{"compound": "LaBO3", "space_group": "Pnma", "method": "r2SCAN", "enthalpy of formation [eV per atom]": -3.34}
{"compound": "CaNb2CN2", "space_group": "P63/mmc", "method": "r2SCAN", "enthalpy of formation [eV per atom]": -1.14}
{"compound": "Au3ScO6", "space_group": "C2/m", "method": "r2SCAN", "enthalpy of formation [eV per atom]": -1.09}
{"compound": "Ag3Br", "space_group": "I4/mmm, no. 139", "method": "rev-vdW-DF2", "enthalpy of formation [eV per atom]": -0.09}
{"compound": "Ba12Hf6Zr5TiO36", "space_group": "C2/m, no. 12", "method": "r2SCAN", "enthalpy of formation [eV per atom]": -3.61}
{"compound": "MgAl8O12(NO3)2", "space_group": "P-3, no. 147", "method": "r²SCAN+rVV10", "enthalpy of formation [eV per atom]": -2.48}
{"compound": "Ca2Bi2Te2S3", "space_group": "P-3m1, no. 164", "method": "r²SCAN+rVV10", "enthalpy of formation [eV per atom]": -1.26}
{"compound": "BaSrTi2O6", "space_group": "Cm, no. 8", "method": "r²SCAN+rVV10", "enthalpy of formation [eV per atom]": -3.52}
{"compound": "Cs4Mg3Hg3Te8", "space_group": "I222, no. 23", "method": "r²SCAN+rVV10", "enthalpy of formation [eV per atom]": -0.93}
{"compound": "ScInMoO6", "space_group": "Pnc2, no. 30", "method": "r2SCAN", "enthalpy of formation [eV per atom]": -2.50}
{"compound": "CaNi8F24", "space_group": "R32, no. 155", "method": "r2SCAN", "enthalpy of formation [eV per atom]": -2.18}
{"compound": "CuInP4", "space_group": "F222, no. 22", "method": "r2SCAN", "enthalpy of formation [eV per atom]": -0.14}
{"compound": "NaReN2", "space_group": "P63/mmc", "method": "r2SCAN", "enthalpy of formation [eV per atom]": -0.49}
{"compound": "AlN", "space_group": "P3m1, no. 156", "system": "spin-restricted", "measured": "AlN (wurtzite, P63mc): formation enthalpy = -318.4 kJ/mol (300 K)", "method": "r2SCAN", "enthalpy of formation [eV per atom]": -1.57}
{"compound": "Cd2TiSnO6", "space_group": "P2_1/c, no. 14", "method": "HSEsol", "enthalpy of formation [eV per atom]": -1.97}
{"compound": "TeO2", "space_group": "Pnma", "measured": "TeO2 (P43212): formation enthalpy = -1.111 eV/atom (combustion calorimetry)", "method": "r2SCAN", "enthalpy of formation [eV per atom]": -0.98}
{"compound": "PaSi3", "space_group": "Pm-3m", "method": "PBEsol", "enthalpy of formation [eV per atom]": -0.51}
{"compound": "Ni4Al3Si5", "space_group": "P-43m", "method": "r2SCAN", "enthalpy of formation [eV per atom]": -0.51}
{"compound": "TlIn2Pb", "space_group": "P4/mmm", "method": "r²SCAN+rVV10", "enthalpy of formation [eV per atom]": 0.03}
{"compound": "Mo3FeNi2N", "space_group": "Fd-3m", "method": "r2SCAN", "enthalpy of formation [eV per atom]": -0.20}
{"compound": "K3Te4O12", "space_group": "P4/mmm, no. 123", "method": "r2SCAN", "enthalpy of formation [eV per atom]": -1.22}
{"compound": "LiBe5NOF12", "space_group": "P1, no. 1", "method": "r²SCAN+rVV10", "enthalpy of formation [eV per atom]": -3.02}
{"compound": "LaScO3", "space_group": "P4_2mc, no. 105", "method": "r2SCAN", "enthalpy of formation [eV per atom]": -3.80}
{"compound": "B22P4S3", "space_group": "C2/m", "method": "r2SCAN", "enthalpy of formation [eV per atom]": -0.32}
{"compound": "YZr2N3", "space_group": "P-3m1", "method": "r2SCAN", "enthalpy of formation [eV per atom]": -1.93}
{"compound": "SnSb2Te4", "space_group": "R-3m, no. 166", "measured": "formation enthalpy = -143.6 kJ/mol (powder, 298 K, EMF of concentration cells)", "method": "rev-vdW-DF2", "enthalpy of formation [eV per atom]": -0.17}
{"compound": "Ca2Sn3O8", "space_group": "R-3m", "method": "r2SCAN", "enthalpy of formation [eV per atom]": -2.33}
{"compound": "HfO2", "space_group": "Pca2_1, no. 29", "measured": "HfO2 (monoclinic, P21/c): formation enthalpy = -1144.7 kJ/mol (298 K)", "method": "r2SCAN", "enthalpy of formation [eV per atom]": -3.78}
{"compound": "W2TeSeS2", "space_group": "Pm, no. 6", "method": "r²SCAN+rVV10", "enthalpy of formation [eV per atom]": -0.61}
{"compound": "RnF2", "space_group": "P6_3/mmc, no. 194", "method": "HSE06+D3", "enthalpy of formation [eV per atom]": -0.83}
{"compound": "BaMg5As4", "space_group": "P-3m1, no. 164", "method": "r2SCAN", "enthalpy of formation [eV per atom]": -0.95}
{"compound": "C40 TaSi2", "space_group": "P6222", "measured": "formation enthalpy = -28 kcal/mol, or -0.405 eV/atom (C40)", "method": "r²SCAN+rVV10", "enthalpy of formation [eV per atom]": -0.49}